crystal & symmetry & case & functional & remark & enthalpy of formation [eV per atom] & observed \\
\hline
NiFe$_3$Cu$_4$ & P$\bar{4}$m2 & - & SevenNet-l3i5 (machine-learned potential) & - & 0.09 & - \\
Cs$_2$GeClBr$_3$ & Immm & - & r²SCAN & - & -1.61 & - \\
cubic NiSrO$_3$ & - & - & r2SCAN+rVV10 & doubtful: it includes the strain energy of another functional's geometry & -1.84 & - \\
Hf6C2B & P-31c & - & MS0 & doubtful: it includes the strain energy of another functional's geometry & -0.51 & - \\
Hf3TiFe4 & P4/mmm & - & HSE06 & doubtful: it includes the strain energy of another functional's geometry & 0.10 & - \\
CuAsSe$_4$ & C2/c & - & r²SCAN & - & 0.02 & - \\
K2ZrI4Br2 & I4/m & - & r²SCAN & - & -1.67 & - \\
RhGe & Pnma & - & r²SCAN & - & -0.56 & formation enthalpy -110 kJ/mol (by direct synthesis calorimetry) \\
SnSr$_2$O$_4$ & Fddd & - & r²SCAN & - & -2.56 & - \\
BiPu$_4$As$_3$ & Pm$\bar{3}$m & - & PET-OMat-S (machine-learned potential) & - & -0.85 & - \\
ordered Sr$_2$Si$_{0.5}$Ge$_{0.5}$O$_4$ & Cmmm & - & LAK & doubtful: it includes the strain energy of another functional's geometry & -2.88 & - \\
ScAgIn2 & Fm-3m & - & r²SCAN & - & -0.24 & - \\
Ag7Mg & Fmmm & - & rMS-RPBEl & - & -0.09 & - \\
BaZnGa2 & Cmcm & - & PET-OMAD-S (machine-learned potential) & - & -0.36 & - \\
ordered Rb$_2$Zn$_{0.5}$Cd$_{0.5}$Ge$_{0.5}$Sn$_{0.5}$ & Cm & ordered, space group Cm, 67% unlike pairs & GGA-PBEsol & - & -0.13 & - \\
AlZnHf$_2$ & Pmmm & - & MACE-MPA-0 (machine-learned potential) & - & -0.26 & - \\